Computed values

Q: What does HSE06 hybrid DFT give for ordered Ge0.375Si0.625 (R3m) (constrained to the Sn3Si5 lattice)?
A: The calculated band gap is 0.81 eV.

Q: What does r2SCAN meta-GGA give for KNaNb2O6 (Pm) (-2.25% biaxial strain in the (001) plane)?
A: The lowest optical phonon at the zone centre (negative if imaginary) is 96.70 cm⁻¹, the mean electronic relative permittivity is 4.684 and the long-wavelength refractive index (mean over directions) is 2.164.
In experiments on Na0.5K0.5NbO3 (alloy, Amm2), the refractive index is 2.23 (film, at 670 nm, along c, 298 K, approximate value, waveguide refractometry). In experiments on unstrained KNaNb2O6 (alloy, Amm2), the electronic permittivity is 4.8 (99% dense, 295 K, oscillator fit to infrared reflectivity and THz spectra).